Formula & Space group & Theory & Calculated band gap [eV] & experimental value \\
\hline
CsLaCo2Ni2As4 & P-4m2 & r²SCAN & 0.00 & - \\
W3SeS5 & Cc & r2SCAN+rVV10 & 1.11 & - \\
trigonal tantalum vanadium tungsten sulfide (Ta$_6$V$_{13}$WS$_{38}$) & P$\bar{3}$, trigonal & HSE & 0.00 & - \\
Nb3I7 & Cmce & HSE & 0.92 & - \\
Mo3IrZn & Cmmm & r²SCAN & 0.00 & - \\
Cs2ZnHfS4 & Fddd & HSE & 4.12 & - \\
triclinic Be$_7$H$_4$Te$_5$ & P1, triclinic & r2SCANh & 3.20 & - \\
tetragonal intermetallic NaMg$_2$Hf$_2$Ta$_{11}$ & P4/mmm, tetragonal & r²SCAN & 0.00 & - \\
x-Ca2SiO4 & P21/c & HSE & 6.13 & - \\
monoclinic lithium silver calcium fluoride (LiAg$_{24}$Ca$_7$F$_{48}$) & Cm, monoclinic & HSE & 0.48 & - \\
triclinic barium divanadate & P$\bar{1}$, triclinic & HSE & 5.24 & band gap = 3.09 eV (powder, UV-visible absorption edge) \\
tetragonal BiCdO$_2$Cl & P4mm, tetragonal & HSE & 2.97 & - \\